First-principles data

Fe_{Ti} in cubic perovskite TiSrO3 (1 in every 8 substituted) was studied in DFT-PBE, where its total spin moment ms of the cell equals 3.926 μB and its largest local spin magnetic moment μ_spin equals 3.009 μB.
The (1 1 1) surface of diamond (C) (hydrogen-terminated film, 12.3 Å thick) was studied in DFT-r2SCAN, where its surface energy referenced to the bulk and molecular H2 equals -0.951 J/m^2.
Within DFT-r2SCAN, the (110) surface of YAuPb in F-43m (9.5 Å film) is found to have a work function Φ of 3.7 eV.
ordered Ti0.5Zr0.5O2 in P2_1/c, No. 14 was studied in MACE-MPA-0 (machine-learned potential), where its ΔEf equals -3.3 eV per atom. Experiment gives ZrTiO4 (alloy, Pbcn) a formation enthalpy of -2024 kJ/mol (298.15 K, oxide-melt solution calorimetry).